First-principles data

Q: What does r2SCAN give for CoIr3Sb4Te4 (space group R3)?
A: The hole conductivity effective mass (directional harmonic mean) is 0.286 m₀, the ω_max(Γ) of the simulation cell is 234.5 cm⁻¹ and the mixing energy relative to IrSbTe and CoSbTe in the P213 structure is 5.962 meV atom⁻¹.

Q: What does r2SCAN+D3(BJ) give for TiSnPtS6 (space group R3)?
A: The calculated minimum direct band gap is 1.074 eV.

Q: What does HSEsol give for cubic rhenium trioxide (at 6 GPa)?
A: The density of states within about 0.2 eV of the Fermi energy is 0.172 states/eV per atom and the mean magnitude of the group velocity on the Fermi surface is 10.90 10⁵ m/s.

Q: What does vdW-DF-cx give for Pb3Ge2HgTe6 (space group C2/m) (remark: doubtful: it includes the strain energy of another functional's geometry)?
A: The enthalpy of formation is -0.20 eV/atom.

Task: estimate the PBEsol result for tetragonal germanium phosphide.
Answer: phonon-induced electrical resistivity parallel to the basal plane at 300 K 3.922 uOhm cm, c-axis electron-phonon resistivity at 300 K 28.74 uOhm cm, total EPC strength λ 0.333 and mean free path le of conduction electrons at 300 K 20.42 nm

Task: estimate the PET-MAD-S 1.6 (machine-learned potential) result for ordered HgSe0.5Te0.5 (space group P3m1) (on the lattice of Cd2SeTe) (remark: without LO-TO splitting).
Answer: highest Γ-point phonon frequency 177 cm⁻¹

Q: What does PBEsol give for Li2AuAs (space group P63/mmc)?
A: The density of states within about 0.2 eV of the Fermi energy is 0.071 states/eV per atom, the Voigt–Reuss–Hill shear modulus is 26.45 GPa, the Hill Young's modulus EH is 68.91 GPa, the c11 is 138.1 GPa, the c12 is 84.68 GPa and the c13 is 11.94 GPa.

Measurements on unstrained Ni2B (I4/mcm) find a volume of 8.82 Å³/atom (diffraction).
Q: What does PBEsol give for Ni2B (space group I4/mcm) (-2% biaxial strain in the (001) plane)?
A: The cell volume per atom is 8.3 A^3/atom.

In experiments on unstrained NiMn (Pm-3m), the volume is 13.23 Å³/atom (diffraction).
Q: What does HSE06 give for B2 NiMn (space group Pm-3m) (+3% uniaxial strain along [111])?
A: The cell volume per atom is 13.2 A^3/atom.

Q: What does LDA give for Li2TlBiO4 (space group I-42m) (remark: doubtful: it includes the strain energy of another functional's geometry)?
A: The enthalpy of formation is -1.56 eV/atom.

Q: What does LDA give for GaAl2N2P (space group I-4m2)?
A: The cell volume per atom is 13.3 A^3/atom.

Task: estimate the LDA result for PbHg3ZnTe5 (space group R3m) (remark: doubtful: the gap is so narrow that the bands may be inverted).
Answer: electron band mass 0.05 m₀

As measured, unstrained PbSnS2 (Pnma) has an optical gap of 1.05 eV.
Q: What does r2SCAN0 give for PbSnS2 (space group R-3m) (+1% biaxial strain in the (0001) plane) (remark: doubtful)?
A: The calculated band-gap energy is 0.74 eV.

Task: estimate the PBEsol result for ordered Al0.5Ga0.5Sb0.75As0.25 (space group P3m1).
Answer: enthalpy of formation -0.17 eV/atom

Task: estimate the PBEsol result for Nb3FeRh2 (space group P4/mmm).
Answer: c13 188.9 GPa, c33 375.3 GPa, c44 83.36 GPa, highest spin moment of any atom 0.392 μ_B, Poisson's ratio from the Hill-averaged bulk and shear moduli 0.364 and polycrystalline longitudinal sound velocity 5.687 km s⁻¹

Experimentally, ZnSe (cubic, F-43m) has a band gap of 2.8 eV.
Task: estimate the LC-ωPBE result for ZnSe (space group R3m).
Answer: calculated band-gap energy 7.22 eV

When GaAl2N3 (alloy, P63mc) is measured, the band gap is 4.87 eV (film, optical transmittance and reflectance).
Task: estimate the HSE06 result for GaAl2N3 (space group P3m1) (-3% uniaxial strain along [0001]).
Answer: calculated band-gap energy 4.37 eV

Q: What does r2SCAN give for Sr2CaMoO6 (space group C2/m)?
A: The electron band mass is 1.07 m₀.

Q: What does r2SCAN give for Hf2NbRh6Zn3 (space group Immm) (-0.75% uniaxial strain along [010])?
A: The maximum first-shell bond length around rhodium is 3.161 Å and the mean transverse normal strain is 0.320 %.

Task: estimate the r2SCAN result for Cs2Na3H5 (space group C2/m).
Answer: avg. NN distance at the Cs site (7 neighbors) 3.116 Å

Task: estimate the HSE06 result for La2FeAlO6 (space group I4/m) (+3% biaxial strain in the (001) plane, other dimensions held) (remark: not the ground state; doubtful: two programs disagree under PBEsol).
Answer: magnetic moment per atom 0.50 μ_B/atom

Q: What does PBEsol give for Cd2Ge2PSbAs2 (space group C2)?
A: The enthalpy of formation is -0.02 eV/atom.

Measurements on LaCd (Pm-3m) find a volume of 29.89 Å³/atom (diffraction).
Task: estimate the r2SCAN result for LaCd (space group R-3m).
Answer: cell volume per atom 30.3 A^3/atom

Task: estimate the r2SCAN result for Sc2C (discandium carbide) (space group I41/amd) (on the lattice of Sc2O).
Answer: c-axis resistivity–mean free path product 30.95 10⁻¹⁶ Ω m²

Task: estimate the PBEsol+SOC result for MnSi4 (space group Im-3m) (on the lattice of MnGe4).
Answer: density of states within about 0.2 eV of the Fermi energy 0.677 states/eV per atom, highest spin moment of any atom 2.111 μ_B and maximum absolute site-resolved orbital moment m_orb 0.007 μ_B

Task: estimate the optB88-vdW result for Sc3Ru2Ga (space group P4/mmm).
Answer: calculated band-gap energy 0.00 eV

Task: estimate the r2SCAN result for SrAu2GeSn (space group Imm2).
Answer: density of states within about 0.2 eV of the Fermi energy 0.279 states/eV per atom

Q: What does AK13 give for SrCu2F6 (space group P-31m)?
A: The highest spin moment of any atom is 0.766 μ_B.

Task: estimate the rVV10 result for WNbS3Te (space group P3m1).
Answer: frequency of the lowest Γ-point optical mode (negative values denote imaginary frequencies) 24.81 cm⁻¹

Q: What does PET-OMat-S (machine-learned potential) give for TiAuZnGa (space group Pmmm) (remark: without LO-TO splitting)?
A: The highest Γ-point phonon frequency is 248 cm⁻¹.

Q: What does MACE-MPA-0 (machine-learned potential) give for Cu2Ag (space group Cmcm)?
A: The Voigt–Reuss–Hill shear modulus is 28.18 GPa, the Hill Young's modulus EH is 77.66 GPa, the Poisson's ratio from the Hill-averaged bulk and shear moduli is 0.378, the polycrystalline longitudinal sound velocity is 3.951 km s⁻¹, the S-wave velocity of the polycrystalline material is 1.751 km s⁻¹ and the θD^el is 243.3 K.

Q: What does r2SCAN give for ordered K0.5Rb1.5Sr2BiAs (space group Imm2)?
A: The cell volume per atom is 43.7 A^3/atom.